Within WC, SrGeS₃ [Pm3̄m, cubic] is found to have an average DOS within approximately ±0.2 eV of the Fermi level of 0.477 states/eV per atom.
the zinc iron germanide Zn₂Fe₃Ge [R3̄m, rhombohedral] (↑↑ spin arrangement) was studied in DFT (PBEsol), where its average DOS within approximately ±0.2 eV of the Fermi level equals 0.794 states/eV per atom, its near-EF spin polarization equals -56.53 % and its maximum spin magnetic moment on a single atom equals 1.968 μB.
PtPd2Au [P4/mmm] (+3% biaxial strain in the (001) plane, other dimensions held) was studied in r2SCAN meta-GGA, where its average DOS within approximately ±0.2 eV of the Fermi level equals 1.526 states/eV per atom, its average vF equals 2.499 10⁵ m/s, its strain-induced change in total energy equals 32.48 meV atom⁻¹ and its average in-plane stress (tensile positive) equals 10.11 GPa.
Within OFR2, Y3RhPd2Ga3 [P-62m] (on the lattice of Sc3RhPd2Ga3) is found to have an average DOS within approximately ±0.2 eV of the Fermi level of 0.579 states/eV per atom.
the cobalt copper indium antimonide CoCuInSb [P2/m, monoclinic] was studied in r2SCAN meta-GGA, where its average DOS within approximately ±0.2 eV of the Fermi level equals 0.481 states/eV per atom.
Within rev-vdW-DF2, CsCl-type InY is found to have an average DOS within approximately ±0.2 eV of the Fermi level of 0.525 states/eV per atom, an average vF of 4.172 10⁵ m/s, a polycrystalline shear modulus in the Voigt-Reuss-Hill approximation of 21.75 GPa, a Hill Young's modulus EH of 58.28 GPa, a C11 of 69.25 GPa and a C12 of 56.45 GPa.
the Fe-Co-Cu compound FeCo₄Cu₃ [Pmmm, orthorhombic] (ε_biax = +3% in the (100) plane) was studied in r2SCAN meta-GGA, where its average DOS within approximately ±0.2 eV of the Fermi level equals 0.547 states/eV per atom, its near-EF spin polarization equals -56.64 % and its maximum spin magnetic moment on a single atom equals 3.136 μB.
Within mBEEF, Ga₄NP₂As [P3m1, trigonal] is found to have an average DOS within approximately ±0.2 eV of the Fermi level of 0.046 states/eV per atom.
Within WC, double perovskite Ba2FeMoO6 [Fm-3m] is found to have an average DOS within approximately ±0.2 eV of the Fermi level of 0.188 states/eV per atom, a near-EF spin polarization of -100 % and a maximum spin magnetic moment on a single atom of 3.556 μB. Experiment gives it an ordered moment of 4.1 μB (for Fe, give or take 0.1, at 10 K, by neutron diffraction, on a powder).
Within rev-vdW-DF2, the V-Ru-Co compound V₆RuCo [Pm3̄, cubic] is found to have an average DOS within approximately ±0.2 eV of the Fermi level of 0.898 states/eV per atom.
Within AM05, SiSe₂ [Fd3̄m, cubic] is found to have an average DOS within approximately ±0.2 eV of the Fermi level of 0.913 states/eV per atom.
Within r2SCAN meta-GGA, the mercury lead tin sulfide HgPb₂SnS₄ [Cmmm, orthorhombic] is found to have an average DOS within approximately ±0.2 eV of the Fermi level of 0.152 states/eV per atom.
the Cr-Sn compound Cr₃Sn [Pm3̄n, cubic] was studied in HSE06 hybrid DFT, where its average DOS within approximately ±0.2 eV of the Fermi level equals 0.576 states/eV per atom.
Within HSE06 hybrid DFT, the W-Ni compound WNi₃ [P6₃/mmc, hexagonal] is found to have an average DOS within approximately ±0.2 eV of the Fermi level of 0.527 states/eV per atom.
Cd₂OSe [P4/nmm, tetragonal] (using the Ca₂OSe cell parameters) was studied in DFT (PBEsol), where its average DOS within approximately ±0.2 eV of the Fermi level equals 0.204 states/eV per atom.
the ruthenium palladium cobalt silicide RuPd₄CoSi₃ [Amm2, orthorhombic] was studied in HISS, where its average DOS within approximately ±0.2 eV of the Fermi level equals 0.338 states/eV per atom.
Within PBEsol+SOC, AlB2-type PuB2 [P6/mmm] (+3% uniaxial strain along [0001]) (remark: not the ground state) is found to have an average DOS within approximately ±0.2 eV of the Fermi level of 1.368 states/eV per atom, a maximum spin magnetic moment on a single atom of 3.186 μB and a maximum absolute local orbital moment of 1.702 μB.
ZrPdAuTl [F-43m] was studied in TM, where its average DOS within approximately ±0.2 eV of the Fermi level equals 0.415 states/eV per atom and its average vF equals 6.011 10⁵ m/s.
the Ba-Ag-Au-In compound Ba₂AgAuIn [Imm2, orthorhombic] (-1.2% [010] uniaxial strain) was studied in DFT-LDA, where its average DOS within approximately ±0.2 eV of the Fermi level equals 0.678 states/eV per atom.
Within DFT (PBEsol), the Ti-W-Co compound Ti₅WCo₄ [P4/mmm, tetragonal] is found to have an average DOS within approximately ±0.2 eV of the Fermi level of 1.021 states/eV per atom.
Within TM, the titanium molybdenum silicide Ti₃MoSi₂ [Fmm2, orthorhombic] is found to have an average DOS within approximately ±0.2 eV of the Fermi level of 0.771 states/eV per atom.
Within r2SCAN+SOC, ordered TiIn₀.₅Al₀.₅ [P4/mmm, tetragonal] (ε_biax = +1.6% in the (100) plane) is found to have an average DOS within approximately ±0.2 eV of the Fermi level of 0.749 states/eV per atom, an average vF of 3.383 10⁵ m/s, a strain-induced change in total energy of 6.569 meV atom⁻¹ and an average in-plane stress (tensile positive) of 3.592 GPa.
Within DFT-LDA, Ta₂NbSiC₄ [P3m1, trigonal] is found to have an average DOS within approximately ±0.2 eV of the Fermi level of 0.480 states/eV per atom.
FePtNi3 [Imm2] was studied in HSE06 hybrid DFT, where its average DOS within approximately ±0.2 eV of the Fermi level equals 0.360 states/eV per atom, its near-EF spin polarization equals -43.47 % and its maximum spin magnetic moment on a single atom equals 3.441 μB.
Within r2SCAN-L, the Ti-Mo compound Ti₂Mo₃ [R3̄m, rhombohedral] is found to have an average DOS within approximately ±0.2 eV of the Fermi level of 1.006 states/eV per atom.
the Mg-Cu-Sn compound Mg₃Cu₄Sn [I4/mmm, tetragonal] (using the Mg₃Cu₄Al cell parameters) was studied in r2SCAN+SOC, where its average DOS within approximately ±0.2 eV of the Fermi level equals 0.234 states/eV per atom.
A 2D form of GeSeTe (biaxially strained in plane by +1%) was studied in PBEsol+SOC, where its average DOS within approximately ±0.2 eV of the Fermi level equals 0.576 states/eV per atom.
the Cr-Fe-Al compound CrFe₂Al [F4̄3m, cubic] was studied in LDA (VWN) (remark: doubtful), where its average DOS within approximately ±0.2 eV of the Fermi level equals 0.892 states/eV per atom, its average vF equals 2.081 10⁵ m/s, its near-EF spin polarization equals -34.57 % and its maximum spin magnetic moment on a single atom equals 2.298 μB.
Within optB88-vdW, HfWZr2Si4 [Pmm2] is found to have an average DOS within approximately ±0.2 eV of the Fermi level of 0.503 states/eV per atom.
Within HSE06 hybrid DFT, Fe3As [P63/mmc] is found to have an average DOS within approximately ±0.2 eV of the Fermi level of 0.299 states/eV per atom, a near-EF spin polarization of -27.94 %, a maximum spin magnetic moment on a single atom of 3.060 μB and an E − E(Pm3̄m) of 69.62 meV atom⁻¹.
the gadolinium cobalt germanide GdCoGe₃ [I4mm, tetragonal] was studied in HSE06 hybrid DFT, where its average DOS within approximately ±0.2 eV of the Fermi level equals 0.244 states/eV per atom, its near-EF spin polarization equals -3.06 % and its maximum spin magnetic moment on a single atom equals 7.106 μB.
the Ni-Nb compound NiNb₄ [C2/m, monoclinic] (using the WNb₄ cell parameters) was studied in r2SCAN meta-GGA, where its average DOS within approximately ±0.2 eV of the Fermi level equals 1.131 states/eV per atom.